Computed values

HfRu<sub>2</sub>IrO<sub>8</sub> (#47) (ε<sub>biax</sub> = +1.5% in the (100) plane) was studied in GGA-PBE, where its volume equals 12 Å³ per atom.

CdSr3F8 (C2/m) was studied in PET-MAD-S 1.6 (machine-learned potential) (remark: without LO-TO splitting), where its top optical phonon equals 355 cm⁻¹.

Hf<sub>5</sub>As<sub>5</sub>O<sub>2</sub> (#12) was studied in GGA-PBEsol, where its density of states within about 0.4 eV of the Fermi level equals 0.433 states/eV per atom.

Within rev-vdW-DF2, MoVS<sub>4</sub> (#187) (in the unit cell of MoVSe<sub>4</sub>) is found to have a mean distance to the nearest neighbour of 2.425 Å and a mean distance from the S site to its 3 nearest neighbours of 2.425 Å.

Ta<sub>2</sub>VMoP<sub>4</sub> (#6) was studied in r2SCAN meta-GGA, where its density of states within about 0.2 eV of the Fermi level equals 0.359 states/eV per atom.

ZnSiN2 (R3m) was studied in GGA-PBEsol, where its hole mass (harmonic mean over directions) equals 0.563 m_e, its shear modulus (Hill average) equals 93.26 GPa, its Young's modulus (Hill average) equals 239.6 GPa, its elastic constant C11 equals 336.2 GPa and its elastic constant C12 equals 121.8 GPa.

Sr<sub>2</sub>HfSnO<sub>6</sub> (#87) was studied in GGA-PBEsol (remark: doubtful), where its mean distance from the Hf site to its 6 nearest neighbours equals 2.067 Å.

Within GGA-PBE, LuPtSn (#189) (ε<sub>biax</sub> = +2% in the (0001) plane) is found to have a volume of 21 Å³ per atom.

MgCd<sub>2</sub>ZnO<sub>4</sub> (#156) was studied in GGA-PBEsol (remark: without LO-TO splitting), where its top optical phonon equals 575 cm⁻¹.

Within HSEsol, a 2D form of SnGeO<sub>2</sub> (+2.4% uniaxial strain along the shortest lattice vector) is found to have an electron affinity of 2.3 eV.

AlB5N5P (P3m1) was studied in PBE+D3(BJ), where its volume equals 10 Å³ per atom.

Within MEAM (force field), B2 MnNi (#221) (ε<sub>biax</sub> = +1.2% in the (110) plane) (remark: not the ground state) is found to have a volume of 12 Å³ per atom. Experimentally, unstrained MnNi (Pm-3m) has a volume of 13.23 Å³/atom (diffraction).

BaSrTi<sub>2</sub>O<sub>6</sub> (#123) (-1.5% uniaxial strain parallel to [001]) was studied in rigid-ion Morse (force field) (remark: without LO-TO splitting), where its top optical phonon equals 709 cm⁻¹.

Within r2SCAN+rVV10, NbMo<sub>3</sub>S<sub>8</sub> (#44) (ε<sub>biax</sub> = -0.5% in the (001) plane) (remark: doubtful) is found to have a density of states within about 0.4 eV of the Fermi level of 0.228 states/eV per atom.

Within GGA-PBEsol, SiSn (#225) is found to have an energy of formation of 0.3 eV per atom.

Within PET-OMat-S (machine-learned potential), NiAs (#216) is found to have an energy relative to the P63/mmc structure of 336.7 meV/atom.

TaVO<sub>5</sub> (#107) was studied in PBEsol+U, where its calculated smallest direct gap equals 0.286 eV.

HfSiC<sub>2</sub> (#186) (ε<sub>biax</sub> = +1% in the (0001) plane) was studied in DFT-LDA, where its energy relative to the unstrained cell equals 2.720 meV/atom and its mean in-plane stress, positive in tension equals 3.416 GPa.

Within GGA-PBE, Mg<sub>2</sub>SSe (#115) (ε<sub>biax</sub> = +3.6% in the (001) plane) is found to have a calculated smallest direct gap of 2.624 eV.

TiV<sub>2</sub>NbO<sub>8</sub> (#65) (ε<sub>biax</sub> = +1.2% in the (100) plane) was studied in MACE-MPA-0 (machine-learned potential), where its energy relative to the unstrained cell equals 4.039 meV/atom and its mean in-plane stress, positive in tension equals 4.740 GPa.

Within SevenNet-l3i5 (machine-learned potential), Ti<sub>3</sub>Al<sub>5</sub> (#47) (-1% uniaxial strain parallel to [100]) is found to have a volume of 16 Å³ per atom.

Within GGA-PBEsol, Zr<sub>3</sub>N (#167) is found to have a density of 6.760 g/cm³, a mean distance to the nearest neighbour of 2.244 Å, a lattice constant a of 5.611 Å, a lattice constant c of 15.55 Å and a mean distance from the N site to its 6 nearest neighbours of 2.244 Å.

TiTaGe<sub>2</sub>Si<sub>2</sub> (#22) was studied in DFT-LDA, where its lattice constant a equals 4.831 Å, its lattice constant b equals 8.343 Å, its lattice constant c equals 8.675 Å, its density equals 8.173 g/cm³, its mean distance to the nearest neighbour equals 2.566 Å and its shortest distance from Ta to its first shell of neighbours equals 2.597 Å.

Within PET-MAD-S 1.6 (machine-learned potential), ReMoO<sub>6</sub> (#65) is found to have a volume of 15 Å³ per atom.

FeCS<sub>3</sub> (#167) was studied in LDA+U, where its calculated smallest direct gap equals 0.786 eV.

Ga2SeS (R3m) was studied in r2SCAN+D3(BJ), where its mean electron mass equals 0.40 electron masses.

CoCuTe<sub>4</sub> (#14) (ε<sub>biax</sub> = +3% in the (001) plane) was studied in PET-OMAD-S (machine-learned potential), where its energy relative to the unstrained cell equals 14.45 meV/atom and its mean in-plane stress, positive in tension equals 3.407 GPa.

Y2ScAlN4 (P2/m) was studied in GGA-PBEsol (remark: without LO-TO splitting), where its top optical phonon equals 638 cm⁻¹.

HfSeS (#164) (ε<sub>biax</sub> = +1.5% in the (0001) plane) was studied in PET-MAD-S 1.6+D3(BJ) (machine-learned potential), where its energy relative to the unstrained cell equals 4.802 meV/atom and its mean in-plane stress, positive in tension equals 2.114 GPa.

Within PET-MAD-S 1.6 (machine-learned potential), WC-type MoN (#187) is found to have an elastic constant C44 of 89.99 GPa, a Poisson's ratio (Hill average) of 0.310, a longitudinal speed of sound in a polycrystal of 6.755 km/s, a transverse speed of sound in a polycrystal of 3.546 km/s and an elastic Debye temperature of 546.2 K.

Within GGA-PBE, Zn<sub>2</sub>SSe (#115) (+2.4% (110) biaxial strain, out-of-plane dimension fixed) is found to have a calculated smallest direct gap of 1.260 eV.

FeCoPt2B4 (Pm) (+1.6% biaxial strain in the (100) plane, other dimensions held) was studied in GGA-PBE, where its calculated band gap equals 0.0 eV.